Calculations on Au1 Rb3 Sn4 (#59) with hybrid DFT (HSE06) yield a calculated direct gap E$_g$^dir of 1.23 eV and a calculated band gap in the presence of spin-orbit coupling of 0.95 eV. Calculations on In2 P1 Sb1 (#122) with hybrid DFT (HSE06) yield a formation energy from the elements of -0.26 eV per atom. Calculations on Mo1 O6 Sr2 Zn1 (#14) with hybrid DFT (HSE06) yield a calculated electronic band gap of 3.66 eV. Measurements on Mo1 O6 Sr2 Zn1 (I4/m) find a band gap of 2.7 eV (powder, diffuse reflectance). With hybrid DFT (HSE06), we obtain for Al1 Ca2 Cr1 O5 (#46) a calculated electronic band gap of 4.01 eV. With a learned potential, quasi-harmonic to first order, on a structure that the potential relaxed and DFT didn't, we obtain for Hf2 Si2 Zr1 (#26) an α$_L$ (directional avg., 300 K, ML potential) of 7.1 ppm/°C, an average linear CTE (300–1000 K, MLIP) of 7.6 ppm/°C, an average Grüneisen parameter at 300 K from a machine-learning potential of 1.49, a MLIP-predicted isochoric thermal pressure coefficient at 300 K of 3.07 MPa/K, a MLIP-predicted coefficient of thermal expansion α$_a$ at 300 K of 8.5 ppm/°C and a b-axis CTE at 300 K (ML potential) of 6.3 ppm/°C. With r²SCAN+rVV10, we obtain for As3 Rb1 Sn3 (#62) a bulk modulus of 24 GPa. Calculations on the (10-1) surface plane of H5 Na1 O6 P2 (#9) with DFT (r2SCAN) yield a surface energy γ of 0.28 J m-2. With r²SCAN+rVV10, we obtain for Cu2CdGeTeSe3 (Cm) a bulk modulus of 63 GPa. Calculations on Ge2 Mo1 O6 (#15) with r²SCAN+U yield a max. atomic moment of 1.07 μ_B, a μ_0M_s of 0.20 T and a FM stabilisation energy against the most favourable competing order of 1 meV per magnetic atom. Calculations on potassium chlorite (#63) with hybrid DFT (HSE06) yield a calculated electronic band gap of 3.97 eV. Calculations on MgCdSi2P4 (I-4) with derived from G₀W₀@HSE06 yield a G₀W₀ quasiparticle gap opening relative to HSE06 of 0.40 eV. Calculations on Gd1 Mg1 Sn1 (#139) with DFT (r2SCAN) yield a magnetic moment of 0.00 Bohr magnetons per atom. Calculations on CuMg2GaS4 (I-42m) with r²SCAN+rVV10 yield a formation energy from the elements of -1.15 eV per atom. With DFT (r2SCAN), we obtain for Be2 Se1 Te1 (#115) a bulk modulus of 68 GPa. With r²SCAN+DMFT at 600 K with a fixed double counting, paramagnetic, we obtain for As1 Ga1 Ni5 (#123) a DMFT-calculated electronic gap of the paramagnet of 0.0 eV, an effective mass enhancement from dynamical mean-field theory of 1.33, a coefficient of the T-linear electronic heat capacity per formula unit in DMFT of 3.3 mJ/(mol K²), a largest unscreened (instantaneous) local moment along one axis within DMFT of 0.99 μ_B and a largest long-lived local moment of the paramagnet along a single axis from dynamical mean-field theory of 0.04 μ_B. Calculations on Mn1 O8 Pd3 (#10) with DFT (r2SCAN) yield a mean atomic volume of 10.1 Å³ per atom. With GW (G₀W₀@HSE06), we obtain for HgGa2Se3 (P21/m) a calculated electronic band gap of 2.74 eV. With r²SCAN+rVV10, we obtain for the (112) surface plane of diamminemagnesium chloride (#74) a surface energy γ of 0.26 J m-2. Calculations on Fe3 Ti5 (#71) with DFT (r2SCAN) yield a density ρ of 6.01 g/cm³, a formation energy with respect to competing phases of 32 meV atom⁻¹, a crystal binding energy relative to isolated atoms of 4.82 eV per atom and a DOS(E$_F$) of 0.65 per eV per atom. With DFT (r2SCAN), we obtain for Ca2 Mg1 O8 Si2 Sr1 (#147) a mean atomic volume of 12.0 Å³ per atom. With hybrid DFT (HSE06), we obtain for magnesium hafnate (#148) a mean atomic volume of 11.5 Å³ per atom. Calculations on Mn1 S4 Zn3 (#156) with PBEsol+DMFT at 600 K, paramagnetic yield a largest unscreened (instantaneous) local moment along one axis within DMFT of 4.77 μ_B, a largest long-lived local moment of the paramagnet along a single axis from dynamical mean-field theory of 4.74 μ_B and an E$_g$ (DMFT, paramagnetic) of 2.29 eV. With DFT (r2SCAN), we obtain for B4 Co3 Mn1 (#6) a mean atomic volume of 7.8 Å³ per atom. With DFT (r2SCAN), we obtain for Mg2SnF6 (P-31m) a density ρ of 3.83 g/cm³, a formation energy with respect to competing phases of 66 meV atom⁻¹ and a crystal binding energy relative to isolated atoms of 4.62 eV per atom.